DFT results

r²SCAN+SOC predicts that the (010) surface of Rh5Sn (space group Cmmm) (5.8 Å film) has a density of electronic states g(E) within roughly 0.2 eV on either side of the Fermi level of 1.421 states/eV per atom. HISS gives CsCuBr3 (space group I4/mmm) a theoretical widest DOS gap near the Fermi level EF of 3.374 eV and a theoretical highest occupied to lowest unoccupied eigenvalue gap of 0.579 eV. Experiment gives CsCuBr3 (orthorhombic, face-sharing octahedral dimers, C2221) a band gap of 1.8 eV (powder, 300 K, diffuse reflectance UV-Vis). HISS gives a (001) slab of zirconium titanium oxide Zr2TiO6 (space group P42/mnm) (14.1 Å film) (remark: doubtful: it includes the strain energy of another functional's geometry) an E_surf of 2.20 J m-2. WC gives the neutral point defect V_Al in intermetallic Mn2Au3Al (space group P4mm) (24-atom cell, from the pure elements) (remark: doubtful: it includes the strain energy of another functional's geometry) an E_f of 1.40 eV. r2SCAN gives intermetallic PtAg2 (space group P2/m) a density of electronic states g(E) within roughly 0.4 eV on either side of the Fermi level of 0.371 states/eV per atom. r²SCAN+D3(BJ)-ATM gives Ba3In2O4S2 (space group I4/mmm) a ΔEf of -2.24 eV atom⁻¹. r2SCAN predicts that the (100) surface of Mn2AlSi (space group I4/mmm) (3.7 Å film) has a net magnetic moment μ of 1.77 μB/atom. LDA gives intermetallic Zn2CuAg (space group Imma) a density of electronic states g(E) within roughly 0.4 eV on either side of the Fermi level of 0.256 states/eV per atom. HSE06 predicts that the point defect Au_Ni in rubidium nickel arsenide Rb2NiAs2 (space group C2/c) (1 in 6) (remark: doubtful: it includes the strain energy of another functional's geometry) has a ΔE_sub of 1.04 eV. BLYP gives the (010) surface of Sr2InReO6 (space group P21/c) (8.6 Å film) an electron affinity (EA) of 3.20 eV. v2-sregTM gives PdNF (space group P-1) a density of electronic states g(E) within roughly 0.4 eV on either side of the Fermi level of 0.280 states/eV per atom. HSE03 gives a (0001) slab of magnesium cobalt oxide MgCoO3 (space group R-3) (18.0 Å film) a net magnetic moment μ of 0.20 μB/atom.